First-principles data

| formula | space group | case | measured | functional | remark | result |
|---|---|---|---|---|---|---|
| Cr2TiO5 | C2/c, #15 | - | - | r2SCAN+U | - | compression modulus 204 GPa |
| Pt3CuAu5 | P31m, #157 | - | - | r²SCAN | - | rigidity modulus 42 GPa; Young's modulus 118 GPa |
| Zr5Te4 | I4/m | (210) surface | - | r²SCAN | - | surface energy σ 0.63 J/m² |
| Zn9In(CN2)10 | P1, #1 | spin polarisation off | - | r²SCAN | - | formation energy -0.12 eV per atom |
| Ru2TaSb | I4/mmm, #139 | - | - | PBEsol | - | atomic volume 15.8 Å^3/atom |
| LaSb3O9 | P2_1/m, #11 | - | volume = 13.25 Å³/atom (293 K, diffraction) | r²SCAN | - | atomic volume 12.9 Å^3/atom |
| CuAl3O6 | P-1 | - | - | r²SCAN | - | density 4.57 g/cm3; E_hull (compound itself excluded from the hull) 43 meV atom⁻¹; atomization energy per atom 5.77 eV per atom |
| TlInSe2 | P6_3/mmc, #194 | (10-13) facet | - | r2SCAN+rVV10 | - | surface energy σ 0.47 J/m² |
| CdIn3As3Te | R3m | - | - | HSE06 | - | theoretical energy gap 0.50 eV |
| CoSc3O6 | R-3 | - | - | r²SCAN | - | compression modulus 196 GPa |
| GeSi11C12 | P31m, #157 | (10-10) facet | - | r²SCAN | - | surface energy σ 2.83 J/m² |
| CdGa4S7 | C2 | - | - | HSE06 | - | theoretical energy gap 3.12 eV |
| KPtGa6 | P4/mmm | - | - | r²SCAN | - | compression modulus 65 GPa |
| LaBi3S6 | P21/m | - | - | r2SCAN+rVV10 | - | formation energy -0.98 eV per atom |
| Mo4NiPt3 | Pmmn, #59 | - | - | r²SCAN | - | formation energy -0.26 eV per atom |
| Mg5Co2Ti7N14 | C2/m, #12 | - | - | r²SCAN | - | atomic volume 9.6 Å^3/atom |
| Sc3TiRh4SbTe3 | P-43m, #215 | - | - | HSE06 | - | theoretical smallest direct gap 1.49 eV; theoretical fundamental gap including spin–orbit effects 1.16 eV |
| NdNiGe | I4_1md, #109 | - | - | PBEsol | - | density 7.80 g/cm3; total DOS at the Fermi energy 0.77 per eV per atom |
| Al2CS | C222 | (131) surface | - | r²SCAN | - | surface energy σ 1.52 J/m² |
| Cs6Cu12ScTi2Mo2ReTe8Se12S4 | C2 | (010) surface | - | r²SCAN | - | surface energy σ 0.31 J/m² |
| β-brass (CuZn) | Pm-3m, #221 | (110) facet, sites: 1 | - | RPA, on RPBE's structures | relaxed again to a volume 9% larger than its try's | ΔE_H* (RPA) -0.08 eV; CO adsorption energy (RPA) -0.25 eV; RPA adsorption energy of H relative to that of CO 0.17 eV |
| Be4PoTe3 | P-43m, #215 | H interstitial (H_i) | - | the study of a defect (r2SCAN+rVV10, against HSE06's band edges) | - | ΔE_f of the defect at midgap under optimal growth conditions for its formation 1.80 eV |
| Cu2Al2TeS3 | C2, #5 | - | - | r²SCAN | - | electron density-of-states effective mass 0.28 m₀; DOS effective mass m_d* for holes 1.10 m₀; smallest splitting between the lowest and next conduction bands near the conduction band minimum 0.97 eV; smallest principal value of the conduction-band effective mass tensor 0.27 m₀; effective electron mass m_n* in the direction of largest mass 0.33 m₀; splitting between the spin-up and spin-down conduction band minima 0.00 eV |
| KTl3UO5 | Cm, #8 | O-site N (NO) | - | the study of a defect (r2SCAN, against HSE06's band edges) | - | ΔE_f of the defect at midgap under optimal growth conditions for its formation 3.08 eV |